Crystal	Symmetry	System	Functional	Remark	Result	measured
BaSrCa2Zn4Ge4	C2/m	-	r2SCAN	-	average distance from the Ge site to its 3 nearest neighbors 2.496 Å	-
monoclinic WP2 (tungsten diphosphide)	C2/m, no. 12	+2.25% shear deformation between [010] and [100]	r2SCAN	-	mean nearest-neighbour (NN) spacing 2.377 Å; minimum first-shell distance around P 2.183 Å; d_max from P to its first coordination shell 2.772 Å	-
monoclinic YSi2 (yttrium disilicide)	C2/m, no. 12	-	r2SCAN	-	bulk modulus 93 GPa	-
monoclinic Zr2Ti2C3	C2/m, no. 12	+4.5% shear deformation between [001] and [010]	PBEsol	-	density of electronic states g(E) within roughly 0.2 eV on either side of the Fermi level 0.436 states/eV per atom; energy difference ΔE with respect to the unstrained lattice 12.58 meV per atom; shear component of the stress tensor 6.821 GPa	-
SrTe3	P-421m	-	SevenNet-0 (machine-learned potential)	doubtful	wavenumber of the lowest-lying optical phonon at the Brillouin zone centre (negative if imaginary) -56.71 cm^-1	-
Au4Ag2Cd3	C2/m	-2.4% biaxial strain in the (010) plane, other dimensions held	r2SCAN	-	density of electronic states g(E) within roughly 0.2 eV on either side of the Fermi level 0.281 states/eV per atom; energy difference ΔE with respect to the unstrained lattice 18.77 meV per atom; mean in-plane stress (negative in compression) -7.196 GPa	-
orthorhombic Nb2WCo4Ag	Pmmm, no. 47	uniaxial [100] strain of +3%	OFR2	-	density of electronic states g(E) within roughly 0.2 eV on either side of the Fermi level 0.896 states/eV per atom	-
15R-silicon carbide	-	uniaxial [1-100] strain of +0.8%	GFN1-xTB (tight binding)	doubtful	average electron effective mass 0.56 m0	unstrained SiC (15R, R3m): electron mass = 1 m_e
tetragonal PbGeTe6	P4/mmm, no. 123	-	LDA	-	computed band-gap energy 0.00 eV	-
orthorhombic Zr3NiO	Cmcm, no. 63	ε_biax = -1% in the (001) plane	PET-MAD-S 1.6 (machine-learned potential)	-	average volume per atom 15.9 Å3/atom	-
tetragonal Mg5Zr4	I4/mmm, no. 139	ε_biax = -1% in the (110) plane	r2SCAN	-	density of electronic states g(E) within roughly 0.2 eV on either side of the Fermi level 0.617 states/eV per atom; energy difference ΔE with respect to the unstrained lattice 1.424 meV per atom; mean in-plane stress (negative in compression) -0.955 GPa	-
Mg2SnS4	Fd-3m	-	SCAN0	-	computed band-gap energy 2.44 eV	Mg2SnS4 (orthorhombic, Pnma): band gap = 2.05 eV (approximate)
hexagonal PuS (plutonium monosulfide)	P63/mmc, no. 194	hexagonal wurtzite as starting point	PBEsol	-	density of electronic states g(E) within roughly 0.2 eV on either side of the Fermi level 3.113 states/eV per atom; avg. Fermi velocity v_F 0.668 10⁵ m/s; spin polarization near the Fermi level 93.18 %; max. atomic spin moment m_s 5.428 Bohr magnetons; total-energy difference E − E_Pm-3m 69.98 meV per atom	-
Te2O2SeS	Pm	-2% biaxial strain in the (001) plane	r2SCAN+D3(BJ)	-	E_onset (α = 10 μm⁻¹) 2.525 eV; 589 nm reflectivity 33.34 %; n at 589 nm 3.732; 589 nm extinction coefficient 0.048; n at 193 nm 1.232; 193 nm extinction coefficient 1.838	-
rhombohedral AsCl3 (arsenic trichloride)	R-3, no. 148	pressure: 6 GPa	GW (G0W0 from PBE)	-	computed direct band gap 5.057 eV	-
tetragonal Co2ZrSi2	I4/mmm, no. 139	uniaxial [100] strain of -2%	r2SCAN	-	length of lattice vector c 9.650 Å; density 6.694 g/cm³; mean nearest-neighbour (NN) spacing 2.342 Å; minimum first-shell distance around Co 2.211 Å; d_max from Co to its first coordination shell 2.231 Å; avg. transverse strain ε_T 0.561 %	-
orthorhombic VAu2	Immm, no. 71	-	WC	not the ground state	magnetic moment 0.55 μB/atom	-
monoclinic Co2Pt2NiAl	C2/m, no. 12	uniaxial [001] strain of -1.5%	PBEsol	-	lattice constant a 8.229 Å; length of lattice vector b 3.720 Å; length of lattice vector c 5.137 Å; density 13.26 g/cm³; mean nearest-neighbour (NN) spacing 2.544 Å; minimum first-shell distance around Al 2.536 Å	-
triclinic C14H4Br6N4	P-1, no. 2	-	LDA	-	computed band-gap energy 1.59 eV	-
Ga2S3	R-3c	-	HSE06	-	computed direct band gap 1.761 eV	Ga2S3 (Cc): band gap = 3.2 eV
tetragonal LiAlO2 (lithium aluminate)	I-42d, no. 122	ordered, space group I-42d	rigid-ion Morse (force field)	-	average volume per atom 9.8 Å3/atom	LiAlO2 (P41212): volume = 10.43 Å³/atom (345 K, diffraction)
tetragonal Be2HgZn2Te5	I-4m2, no. 119	-	PBEsol	-	Debye temperature from elastic wave velocities 225.7 K	-
orthorhombic Sr4Zn3Ga	Pmm2, no. 25	-	HSE06	-	average volume per atom 32.5 Å3/atom	-
orthorhombic Ti6CdSn	Pmm2, no. 25	-	vdW-DF-C09	-	density of electronic states g(E) within roughly 0.2 eV on either side of the Fermi level 0.970 states/eV per atom	-